| Formula | Symmetry | System | Functional | Average volume per atom [Å³ per atom] | expt. |
|---|---|---|---|---|---|
| NbTaCr | Imma, #74 | - | r2SCAN+rVV10 | 16.2 | - |
| PtAu2Cu9 | P-3m1, #164 | - | r2SCAN | 12.8 | - |
| B19 MoRh | Pmma | - | PBEsol | 14.2 | - |
| MgTe | P4/nmm, #129 | - | rev-vdW-DF2 | 31.2 | MgTe (P63mc): volume 33.00 Å³/atom (diffraction) |
| ordered CsK0.5Rb0.5Se0.75S0.25 | Fmm2, #42 | - | HISS | 44.3 | - |
| NaInTe2 | R-3m | - | PBEsol+D3(BJ) | 27.8 | NaInTe2 (I4/mcm): volume 31.53 Å³/atom (diffraction) |
| 4H hexagonal Ag | - | -2% biaxial strain in the (0001) plane | r2SCAN | 16.9 | unstrained Ag (P63/mmc): volume 18.04 Å³/atom (diffraction) |
| ordered Cd0.25Hg0.75Te | Amm2, #38 | - | HSE12 | 35.0 | - |
| Ca2MgSe3 | Immm, #71 | - | PET-MAD-S 1.6 (machine-learned potential) | 24.3 | - |
| Ba2ZrPtO6 | Fm-3m, #225 | - | r2SCAN-L | 14.0 | - |
| ordered Ga0.5In0.5SbTe3 | Imm2, #44 | - | HISS | 30.0 | - |
| ordered Eu5Mg0.5Cd0.5 | I4/mmm, #139 | - | PBEsol | 34.9 | - |
| K2NiF4-type Ca2SiO4 | - | - | WC | 10.6 | Ca2SiO4 (P21/c): volume 12.24 Å³/atom (diffraction) |
| MoSi2-type AlAu2 | I4/mmm, #139 | - | LDA | 15.8 | - |
| Sr2BN2I | R-3m, #166 | - | r2SCAN | 23.5 | Sr2BN2I (P21/m): volume 23.97 Å³/atom (diffraction) |
| Na3AuI2 | I4/mmm, #139 | - | HISS+SOC | 32.1 | - |
| ScInSb2Se6 | Pm, #6 | - | LDA | 25.2 | - |
| Ti3S | R-3c | - | r2SCAN | 17.0 | - |
| ordered ZnS0.375Se0.625 | R3m, #160 | - | PBEsol | 21.1 | - |
| Sc3VO4Br4 | Fmm2, #42 | at 1.5 GPa | rVV10 | 19.2 | - |
| Cd3Zn3S2Te4 | Cm, #8 | +1.5% biaxial strain in the (001) plane | r2SCAN | 29.1 | - |
| InSbSe2 | P4/mmm, #123 | - | HSE06 | 25.6 | - |
| Y6C3Se2S | C2/m | +1% biaxial strain in the (001) plane | PET-MAD-S 1.6 (machine-learned potential) | 20.1 | - |
| CaGaAsO | P63mc, #186 | - | HSE06 | 19.0 | - |
| CaRh2GaSi | I4mm, #107 | - | HISS+SOC | 17.2 | - |
| ZrTeS4 | P2/m | - | PET-MAD-S 1.6+D3(BJ) (machine-learned potential) | 23.8 | - |
| VRh | Pm-3m, #221 | - | HSE06 | 14.1 | VRh (P4/mmm): volume 13.58 Å³/atom (diffraction) |
| YAuAgAl | Imm2, #44 | - | PET-OMat-S (machine-learned potential) | 19.8 | - |
| Ga5N3Sb2 | R3m, #160 | - | PET-OMat-S (machine-learned potential) | 17.5 | - |
| tetragonal InTe | I4/mcm, #140 | - | PET-OMAD-S (machine-learned potential) | 30.6 | InTe (Fm-3m): volume 29.22 Å³/atom (diffraction) |
| Rb2LiAgThO4 | Cm, #8 | - | MACE-MPA-0 (machine-learned potential) | 18.6 | - |
| ordered Mg0.5Zn0.5O | P4/nmm, #129 | at 8 GPa | SevenNet-0 (machine-learned potential) | 9.5 | - |